Calculated properties

At the r2SCAN level, orthorhombic TlCaGaO4 (Cmcm, #63) shows an electron density-of-states effective mass of 0.28 m0, an effective density of states at the conduction band edge at 300 K of 3.8e+18 cm⁻³, a splitting between the lowest and second-lowest conduction bands of 1.81 eV, an effective mass of holes of 2.9 m0, a valence band DOS mass of 6.3 m0 and a N_v at 300 K of 4e+20 cm⁻³. According to r2SCAN, monoclinic RhPt3B2 (Pm, #6) has a Re ε_r at 633 nm wavelength of 2.4 and an imaginary part of the dielectric constant at a wavelength of 633 nm of 18. At the r2SCAN level, orthorhombic HfAgZn14 (Amm2, #38) shows a ⟨V_Bader⟩(Hf) of 14.9 Å3, a ⟨V_Bader⟩(Ag) of 18.2 Å3 and a ⟨V_Bader⟩(Zn) of 15.0 Å3. According to r2SCAN, orthorhombic KSmF4 (Pnma, #62) has a 11 component of the elastic stiffness tensor in Voigt notation of 119 GPa, a 12 component of the elastic stiffness tensor in Voigt notation of 54.7 GPa, a 13 component of the elastic stiffness tensor in Voigt notation of 50.4 GPa, a 22 component of the elastic stiffness tensor in Voigt notation of 142 GPa, a 23 component of the elastic stiffness tensor in Voigt notation of 39.0 GPa and a 33 component of the elastic stiffness tensor in Voigt notation of 89.1 GPa. At the HSE06 level, tetragonal Sr3CrSbO7 (I4mm, #107) shows a magnitude of the largest Cr magnetic moment within atomic spheres of 2.39 μB. According to r2SCAN, orthorhombic IrPd2Al4 (Cmmm, #65) has a Re ε_r at 633 nm wavelength of -1.8 and an imaginary part of the dielectric constant at a wavelength of 633 nm of 14. According to r2SCAN, monoclinic ScTa(PO4)2(SO4) (Cc, #9) has an electron effective mass of 4.70 m0. According to r2SCAN, tetragonal ScTiCo (P4/nmm, #129) has a Re ε_r at 633 nm wavelength of 1.3 and an imaginary part of the dielectric constant at a wavelength of 633 nm of 18. According to r2SCAN, ScCu2Sn2 (I4/mmm) has a ρλ along the worst axis of 22.0 ×10⁻¹⁶ Ω m². According to r2SCAN, hexagonal SnNbS2 (P-6m2, #187) has a cell volume per atom of 20 A^3/atom. As measured, SnNbS2 (P63/mmc) has a volume of 20.78 Å³/atom (diffraction). According to r2SCAN, hexagonal Hf5Ga3B (P6_3/mcm, #193) has a ΔE_f of -0.6 eV atom⁻¹. At the r2SCAN level, Y2Pt3InAl4 (P-4m2) shows an EFG V_zz (Y) of 5.67 ×10²¹ V/m², an asymmetry parameter of the electric field gradient at Y of 0.08, an EFG V_zz (In) of -6.65 ×10²¹ V/m², an asymmetry parameter of the electric field gradient at In of 0.00, a magnitude of C_Q(In) of 124 MHz and an In NQR frequency ν_NQR (highest line) of 20.7 MHz. According to r²SCAN+U, monoclinic NaNpO(PO4) (C2/c, #15) has a computed VBM–CBM gap of 1.9 eV. According to r2SCAN, monoclinic Ni5Pt (Cm, #8) has a Ni 3d PDOS per atom integrated over occupied states of 8.8, a DOS-weighted average of E − E_F over occupied Ni 3d states of -2.20 eV, a Pt 5d PDOS per atom integrated over occupied states of 9.0 and a DOS-weighted average of E − E_F over occupied Pt 5d states of -4.14 eV. According to r2SCAN, hexagonal V4GeSiC2 (P-6m2, #187) has a R(450 nm) of 44 %, a R(550 nm) of 50 %, a R(633 nm) of 54 % and a R(650 nm) of 55 %. At the r2SCAN level, Heusler ErAu2In shows an In 5p PDOS per atom integrated over occupied states of 2.5 and a DOS-weighted average of E − E_F over occupied In 5p states of -3.25 eV.